{"compound": "Sc2GeO5", "space_group": "C2/c, monoclinic", "system": "-2% uniaxial strain parallel to [010]", "method": "DFT-HSE06", "me* [m_e]": 0.73}
{"compound": "BiGaN2", "space_group": "P3m1, trigonal", "system": "pressure: 3 GPa", "method": "DFT-r2SCAN", "volume [Å^3/atom]": 15.5}
{"compound": "TiN", "space_group": "P-6m2", "method": "SevenNet-l3i5 (machine-learned potential)", "single-crystal elastic constant C44 [GPa]": 81.98, "Voigt-Reuss-Hill Poisson ratio ν_VRH": 0.255, "polycrystalline longitudinal sound velocity [km s⁻¹]": 9.481, "aggregate shear-wave velocity VS [km s⁻¹]": 5.437, "Debye temperature (elastic) [K]": 837.2, "lab value": "TiN (B1, Fm-3m): Debye temperature = 636 K (calorimetric, computed per mole of metal atoms, not per mole of all atoms, low-temperature specific heat); TiN (Fm-3m): Poisson's ratio = 0.22 (ceramic), longitudinal speed of sound = 9.4 km/s (Brillouin scattering), transverse speed of sound = 5.72 km/s (Brillouin scattering)"}
{"compound": "MgMnSe2", "space_group": "P-4m2", "system": "at 3 GPa", "method": "DFT-PBEsol", "largest on-site spin moment [μB]": 4.242, "magnetocrystalline anisotropy energy (positive for an easy axis) [meV atom⁻¹]": 0.031, "magnetocrystalline anisotropy energy density (positive for an easy axis) [MJ/m³]": 0.205, "orbital magnetic moment μL of the most magnetic species [μB]": 0.013}
{"compound": "Hg2BiSbO6", "space_group": "R-3, rhombohedral", "method": "DFT-r2SCAN", "volume [Å^3/atom]": 14.1}
{"compound": "Ca2PtNiO6", "space_group": "R-3, rhombohedral", "method": "DFT-r2SCAN", "computed minimum vertical band gap [eV]": 0.492}
{"compound": "C6H10S6", "space_group": "C2, monoclinic", "system": "pressure: 6 GPa", "method": "r2SCAN+rVV10", "computed band gap [eV]": 1.50}
{"compound": "C18H10Cl2O2S2", "space_group": "P-1, triclinic", "system": "pressure: 2 GPa", "method": "evGW0@PBEsol", "computed band gap [eV]": 2.78, "lab value": "C18H10Cl2O2S2 (P-1) at ambient pressure: optical gap = 2.08 eV (295 K, optical spectroscopy)"}